First-principles data

[PET-MAD-S 1.6 (machine-learned potential)] monoclinic Cu4Ni in C2/m, No. 12, biaxially strained by -1% in the (100) plane: volume = 11.1 Å³ per atom
[PBE+D3(BJ)] w-boron nitride, biaxially strained by +1% in the (0001) plane: volume = 6.0 Å³ per atom [experiment: unstrained BN (F-43m): volume = 5.91 Å³/atom (diffraction)]
[r2SCAN meta-GGA] half-Heusler CoNbSb: volume = 17.4 Å³ per atom
[GGA-PBEsol] Co6HfSiGe5 in P6mm: volume = 12.5 Å³ per atom
[PBE+D3] InAl2GaO6 in R3, +3% biaxial strain in the (0001) plane: volume = 10.4 Å³ per atom
[r2SCAN meta-GGA] YTaSe4 in C2/c: volume = 25.0 Å³ per atom
[SevenNet-l3i5 (machine-learned potential)] cubic hafnium oxide: volume = 10.9 Å³ per atom [experiment: volume = 11.15 Å³/atom (diffraction)]
[r2SCAN meta-GGA] rock salt vanadium nitride in Fm-3m, No. 225: volume = 8.7 Å³ per atom [experiment: volume = 8.79 Å³/atom (diffraction)]
[GGA-PBEsol] orthorhombic PtSn2Cs2S4 in Fmmm, No. 69: volume = 32.1 Å³ per atom
[GGA-PBE] tetragonal Pb2Na2Cl3I3 in P-4m2, No. 115, at 2 GPa: volume = 38.7 Å³ per atom
[r2SCAN meta-GGA] bcc chromium: volume = 11.2 Å³ per atom [experiment: volume = 11.99 Å³/atom (diffraction)]
[GGA-PBE] orthorhombic Fe6La12Mg in Immm, No. 71: volume = 28.3 Å³ per atom
[PET-OMAD-S (machine-learned potential)] tetragonal Fe2Si3 in P-4c2, No. 116, -0.75% [100] uniaxial strain: volume = 11.6 Å³ per atom
[PBE+D3(BJ)] rhombohedral calcium nitride bromide in R-3m, No. 166: volume = 20.0 Å³ per atom
[r2SCAN meta-GGA] rock salt silver chloride in Fm-3m, No. 225: volume = 21.3 Å³ per atom [experiment: volume = 21.33 Å³/atom (diffraction)]
[PW91] monoclinic Li4H3O3Br in P2_1/m, No. 11: volume = 12.5 Å³ per atom [experiment: volume = 12.19 Å³/atom (diffraction)]
[PBE+D3(BJ)] monoclinic BiNaO2 in C2/c, No. 15: volume = 15.1 Å³ per atom [experiment: volume = 15.60 Å³/atom (diffraction)]
[PET-OMat-S (machine-learned potential)] monoclinic NbTiN2 in P2/m, No. 10, biaxially strained by +0.8% in the (001) plane: volume = 10.4 Å³ per atom
[GGA-PBE] rock salt scandium arsenide in Fm-3m, No. 225: volume = 20.6 Å³ per atom [experiment: volume = 20.39 Å³/atom (diffraction)]
[DFT-LDA] monoclinic zinc metastannate in C2/m, No. 12, -1.5% [001] uniaxial strain: volume = 11.8 Å³ per atom
[SevenNet-l3i5 (machine-learned potential)] tetragonal Ti3ZrO8 in P-4m2, No. 115: volume = 12.5 Å³ per atom
[PET-OMAD-S (machine-learned potential)] tetragonal AlTiBi2O6 in I4/m, No. 87: volume = 11.4 Å³ per atom
[GGA-PBE] TiNb2CN2 in I4mm, -0.8% uniaxial strain along [001]: volume = 10.6 Å³ per atom
[EAM (force field)] tetragonal Al2Mo in P4/mmm, No. 123, biaxially strained by +1.5% in the (001) plane: volume = 22.4 Å³ per atom
[r²SCAN+D3(BJ)] hexagonal Al2ZnGeO6 in P-6m2, No. 187, at 1.5 GPa: volume = 10.1 Å³ per atom
[GGA-PBEsol] hexagonal CrNb4C2N3 in P-6m2, No. 187: volume = 10.3 Å³ per atom
[PET-MAD-S 1.6+D3(BJ) (machine-learned potential)] rhombohedral LuYO3 in R3c, No. 161, -0.75% [11-20] uniaxial strain: volume = 13.9 Å³ per atom
[PET-OMat-S (machine-learned potential)] GaAl4As5 in R3m, +0.5% biaxial strain in the (11-20) plane: volume = 23.8 Å³ per atom
[MACE-MPA-0 (machine-learned potential)] Ru2GeSi in P4/mmm, +2% biaxial strain in the (110) plane: volume = 13.4 Å³ per atom
[DFT-LDA] B2 AuMg: volume = 16.6 Å³ per atom [experiment: volume = 17.31 Å³/atom (diffraction)]
[r2SCAN meta-GGA] epsilon-SnCu3 in Pmmn, No. 59, biaxially strained by +3.6% in the (001) plane: volume = 14.4 Å³ per atom [experiment: unstrained SnCu3 (Pmmn): volume = 14.05 Å³/atom (diffraction)]
[PET-MAD-S 1.6 (machine-learned potential)] tetragonal Ti2Sr2O5Te in I422, No. 97, at 2 GPa: volume = 14.7 Å³ per atom